Calculated properties

ScZn$_{3}$CrO$_{6}$ (space group R3m, rhombohedral)
functional: PBE+U
lattice constant a: 3.311 angstrom
cell length c: 41.95 angstrom

LaRu$_{2}$Ge$_{2}$ (space group I4/mmm, tetragonal), (110)-plane biaxial strain: +2%
functional: DFT (PBEsol)
lattice constant a: 4.288 angstrom
cell length c: 10.25 angstrom
calculated density: 8.570 g/cm^3
mean nearest-neighbour (NN) spacing: 2.611 angstrom
minimum first-shell distance around La: 3.296 angstrom
longest La–X distance (X = first-shell neighbor): 3.728 angstrom
measured: unstrained LaRu2Ge2 (CeAl2Ga2 type, I4/mmm): a = 4.288, c = 10.133 Å

Co3PrSi2 (space group Imma, #74)
functional: DFT (PBE)
lattice constant a: 6.857 angstrom
unit-cell parameter b: 9.297 angstrom
cell length c: 5.358 angstrom

NbCrCN (space group P3m1, trigonal), (11$\bar{2}$0)-plane biaxial strain: +3%
functional: DFT (PBE)
lattice constant a: 2.908 angstrom
cell length c: 5.689 angstrom
calculated density: 6.983 g/cm^3
mean nearest-neighbour (NN) spacing: 2.117 angstrom
minimum first-shell distance around Cr: 2.065 angstrom
longest Cr–X distance (X = first-shell neighbor): 2.149 angstrom

Na6BiSbO8 (space group P2), -4.5% biaxial strain in the (100) plane
functional: DFT (PBEsol)
lattice constant a: 5.655 angstrom
unit-cell parameter b: 6.358 angstrom
cell length c: 5.575 angstrom
calculated density: 5.211 g/cm^3
mean nearest-neighbour (NN) spacing: 2.115 angstrom
minimum first-shell distance around O: 1.949 angstrom

alpha-WP$_{2}$, +1.6% strain applied along the [010] axis
functional: DFT (PBEsol)
lattice constant a: 8.457 angstrom
unit-cell parameter b: 3.201 angstrom
cell length c: 7.424 angstrom
calculated density: 9.310 g/cm^3
mean nearest-neighbour (NN) spacing: 2.384 angstrom
minimum first-shell distance around P: 2.195 angstrom
measured: WP2 (alpha, monoclinic OsGe2-type, C2/m): a = 8.49, b = 3.162, c = 7.456 Å (single crystal, single-crystal X-ray diffraction, on the paper's own axes); unstrained WP2 (α, C2/m): density = 9.3 g/cm³

InAlN2 (space group R3m), at 8 GPa
functional: DFT (PBEsol)
lattice constant a: 3.248 angstrom
cell length c: 16.20 angstrom
calculated density: 5.715 g/cm^3
mean nearest-neighbour (NN) spacing: 1.925 angstrom
average N-site bond length (4 nearest neighbors): 2.006 angstrom

Al$_{3}$As$_{2}$Sb (space group Imm2, orthorhombic)
functional: DFT (PBEsol)
lattice constant a: 4.134 angstrom
unit-cell parameter b: 12.39 angstrom
cell length c: 5.835 angstrom
calculated density: 3.918 g/cm^3
mean nearest-neighbour (NN) spacing: 2.492 angstrom
minimum first-shell distance around As: 2.464 angstrom

CsCl-type TiFe, at 4 gigapascals
functional: DFT (PBE)
lattice constant a: 2.934 angstrom
calculated density: 6.817 g/cm^3
mean nearest-neighbour (NN) spacing: 2.541 angstrom
minimum first-shell distance around Ti: 2.541 angstrom
longest Ti–X distance (X = first-shell neighbor): 2.541 angstrom
volumetric change: -1.995 %
measured: TiFe (CsCl type, Pm-3m) at ambient pressure: density = 6.5 g/cm³; TiFe (Pm-3m) at ambient pressure: a = 2.976 Å

LaFeTlO$_{4}$ (space group Cmme, orthorhombic)
functional: PBE+U
lattice constant a: 5.475 angstrom
unit-cell parameter b: 5.490 angstrom
cell length c: 13.21 angstrom

CdZn9 (space group Amm2), at 10 GPa
functional: r2SCAN meta-GGA
lattice constant a: 4.343 angstrom
unit-cell parameter b: 2.691 angstrom
cell length c: 23.36 angstrom
calculated density: 8.525 g/cm^3
mean nearest-neighbour (NN) spacing: 2.629 angstrom
minimum first-shell distance around Cd: 2.691 angstrom

Sc$_{2}$In$_{3}$GaN$_{6}$ (space group P4mm, tetragonal)
functional: DFT (PBE)
lattice constant a: 3.249 angstrom
cell length c: 13.76 angstrom
calculated density: 6.724 g/cm^3
mean nearest-neighbour (NN) spacing: 2.214 angstrom
minimum first-shell distance around Sc: 2.110 angstrom
longest Sc–X distance (X = first-shell neighbor): 2.388 angstrom